Simulation summary

When the (110) facet of TiWRuCu (P4mm, No. 99) (film thickness 4.4 Å) is calculated with PBEsol, the average DOS within approximately ±0.2 eV of the Fermi level is 0.909 states/eV per atom.

When the point defect V_W× (site 4 of 4) in ordered WS₁.₇₅Se₀.₂₅ (P3m1, No. 156) (relative to the pure elements, supercell of 48 atoms) is calculated with MACE-MPA-0 (machine-learned potential) (remark: doubtful: it includes the strain energy of another functional's geometry), the defect formation energy is 4.41 eV.

When YNi₂Si₂ (I4/mmm, No. 139) is calculated with LDA, the cell volume per atom is 14.1 Å³ per atom. As measured, YNi2Si2 (I4/mmm) has a volume of 14.97 Å³/atom (diffraction).

We ran r2SCAN+D3(BJ) on ordered Al₀.₂₅Ga₀.₇₅As₀.₂₅P₀.₇₅ (R3m, No. 160) and found that its cell volume per atom is 20.9 Å³ per atom.

We ran PBE on the point defect V_Pt× in TiPtSi (I4̄m2, No. 119) (24-atom supercell, -0.8% in-plane biaxial strain, (001)-oriented in the ordered crystal's frame) and found that its average outward displacement of the defect's nearest neighbors is -0.138 Å and its largest host-atom relaxation distance is 0.285 Å.

We ran revPBE on the (001) facet of bcc Nb (film thickness 16.5 Å) and found that its WF is 3.39 eV. Experimentally, the (001) surface of Nb (Im-3m) has a work function of 4.02 eV (bcc, single crystal, (001) face).

We ran r2SCAN+rVV10 on rucklidgeite (PbBi₂Te₄) and found that its a is 4.442 Å, its c-axis lattice parameter is 42.73 Å, its mass density is 7.747 g/cm³, its nearest-neighbor distance averaged over all atoms is 3.131 Å and its mean interlayer d-spacing is 14.24 Å. In the lab, PbBi2Te4 (R-3m) shows a = 4.442, c = 41.778 Å (powder X-ray diffraction) and a density of 7.92 g/cm³ (trigonal).

We ran PBE on a neutral B vacancy in BN (Cmc21) (under -3% of biaxial strain in the (10-10) plane, 32-atom cell, N-rich) (remark: doubtful: it includes the strain energy of another functional's geometry) and found that its defect formation energy is 5.31 eV.

We ran HSE06@PBE on Ir2SbAsS2 (P21) and found that its theoretical band gap is 2.02 eV.

We ran PBEsol on Pt₆CoNiGe₄Si₄ (Cm, No. 8) (remark: doubtful: it includes the strain energy of another functional's geometry) and found that its formation energy from the elements is -0.58 eV atom⁻¹.

We ran PBEsol on the point defect Oᵢ× in ordered LiTa₀.₅Nb₀.₅O₃ (R3, No. 146) (relative to the pure elements, supercell of 40 atoms) and found that its defect formation energy is 1.61 eV.

When the (010) facet of ScCoSi (Pnma, No. 62) (film thickness 8.0 Å) is calculated with PBE, the average DOS within approximately ±0.2 eV of the Fermi level is 0.861 states/eV per atom.

When Si substituting for P in Y2PCl3 (P4/mmm) (1 in 4) is calculated with PET-OMat-S (machine-learned potential), the energy of substitution is 2.06 eV.

We ran PBEsol on Si₉C (R3m, No. 160) and found that its a is 3.698 Å and its c-axis lattice parameter is 45.76 Å.

We ran PBEsol on the (100) facet of Ag₂CuSn (Pmn2₁, No. 31) (film thickness 4.6 Å) and found that its average DOS within approximately ±0.2 eV of the Fermi level is 0.493 states/eV per atom.

When the point defect V_Te× (site 3 of 4) in Pt₃Se₂Te₄ (Cm, No. 8) (27 atoms/cell) is calculated with r2SCAN (remark: doubtful: the average over energy may be far from the value at the Fermi level itself, and can even change the other way), the average DOS within approximately ±0.4 eV of the Fermi level is 0.344 states/eV per atom.